When RbSn2PCl6 (P4/mmm, no. 123) (+1.2% isotropic strain within the (100) plane) is calculated with DFT (PBEsol), the unit-cell edge length c is 10.92 Å, the mass density is 3.052 g/cc, the average nearest-neighbour interatomic distance is 2.884 Å, the minimum first-shell coordination distance d_min of P is 3.757 Å, the maximum first-shell bond length around phosphorus is 4.036 Å and the lattice strain perpendicular to the (100) planes is -0.353 %.
When chromous fluoride (P21/c, no. 14) is calculated with r2SCAN meta-GGA, the average volume per atom is 13 Å³/atom. Measurements on it find a volume of 12.96 Å³/atom (diffraction).
When cubic zinc monoselenide is calculated with r2SCAN+D3(BJ), the average volume per atom is 22 Å³/atom. Measurements on ZnSe (F-43m) find a volume of 22.55 Å³/atom (diffraction).
When B3 beryllium selenide (shear strain of +3% between the [110] and [001] directions) is calculated with DFT (PBEsol), the strain energy is 3.183 meV/atom and the τ is 2.009 GPa.
We ran DFT (PBE) on Ga4AlP5 (Imm2) (-0.5% biaxial strain in the (010) plane) (remark: doubtful) and found that its effective mass of electrons is 0.34 m₀.
We ran PET-OMAD-S (machine-learned potential) on rutile zinc(II) fluoride (remark: without LO-TO splitting) and found that its maximum zone-center phonon frequency (no LO-TO splitting) is 502 cm⁻¹. In experiments on it, the highest zone-centre phonon is 522 cm⁻¹ (rutile, B2g Raman).
When BaSr2Ti3O9 (P4/mmm) is calculated with DFT (PBEsol), the effective mass of electrons is 0.55 m₀.
When HfZr2TiSi4 (Pm, no. 6) (-1% isotropic strain within the (001) plane) is calculated with DFT (PBE) (remark: doubtful: the average over energy may be far from the value at the Fermi level itself, and can even change the other way), the density of states within about 0.4 eV of the Fermi energy is 0.342 states/eV per atom.
We ran DFT (PBEsol) on TiNbN2 (P-6m2) and found that its density of states within about 0.2 eV of the Fermi energy is 0.610 states/eV per atom and its mean Fermi velocity ⟨vF⟩ is 2.444 10⁵ m/s.
We ran MACE-MPA-0 (machine-learned potential) on RbK2Mn2F7 (I4/mmm, no. 139) (+0.5% isotropic strain within the (001) plane) (remark: not the ground state) and found that its lowest zone-centre optic mode frequency (negative when imaginary) is 59.86 cm⁻¹.
When CuAgBr2 (R3m, no. 160) (under uniaxial strain of -1% in the [0001] direction) is calculated with DFT (PBEsol), the strain energy is 0.275 meV/atom and the axial stress under uniaxial loading (tensile positive) is -0.354 GPa.
When GeSiSb2Cl2 (Pmm2, no. 25) (in the GeSiAs2Cl2 lattice) is calculated with r2SCAN+D3(BJ), the average nearest-neighbour interatomic distance is 2.414 Å and the average distance from the Sb site to its 2 nearest neighbors is 2.523 Å.
When GaBNSb (Pmm2, no. 25) is calculated with rev-vdW-DF2, the density of states within about 0.2 eV of the Fermi energy is 0.303 states/eV per atom.
When WMo5N6 (C2/m, no. 12) (shear strain of +1.5% between the [100] and [010] directions) is calculated with DFT (PBE), the average nearest-neighbour interatomic distance is 2.164 Å, the minimum first-shell coordination distance d_min of W is 2.157 Å and the maximum first-shell bond length around tungsten is 2.184 Å.
We ran PBE+D3(BJ) on SbTaAs2Br2 (P3m1) (at 4 GPa) and found that its density of states within about 0.2 eV of the Fermi energy is 0.751 states/eV per atom.
We ran DFT (PBE) on layered lithium nickel dioxide (R-3m, no. 166) (+1.5% isotropic strain within the (0001) plane) and found that its net magnetization is 0.2 Bohr magnetons per atom.
We ran DFT (PBE) on CuAlTe2 (R-3m) (remark: without LO-TO splitting) and found that its maximum zone-center phonon frequency (no LO-TO splitting) is 257 cm⁻¹.
When B1 yttrium(III) nitride is calculated with DFT (PBEsol), the average volume per atom is 14 Å³/atom. In experiments on YN (Fm-3m), the volume is 14.65 Å³/atom (diffraction).
We ran DFT (PBE) on InScO3 (R3c, no. 161) and found that its formation energy from the elements is -2.5 eV/atom.
We ran GW (G0W0@PBE) on magnesium monoxide (Fm-3m, no. 225) (-0.8% isotropic strain within the (111) plane) and found that its theoretical Eg is 7.0 eV. When unstrained MgO (Fm-3m) is measured, the band gap is 7.7 eV (approximate).
When Mn2Ni4InSb (R-3m) is calculated with PET-OMat-S (machine-learned potential), the c44 is 28.05 GPa.
When rock-salt scandium(III) nitride is calculated with DFT-LDA, the average volume per atom is 11 Å³/atom. Measurements on ScN (Fm-3m) find a volume of 10.94 Å³/atom (diffraction).
When tin triphosphide (R-3m, no. 166) (under uniaxial strain of +1.5% in the [0001] direction) is calculated with DFT (PBE), the mean lateral strain ε_lat is -0.305 %.
We ran DFT (PBEsol) on HfGe3O8 (P-42m) and found that its formation energy from the elements is -2.0 eV/atom.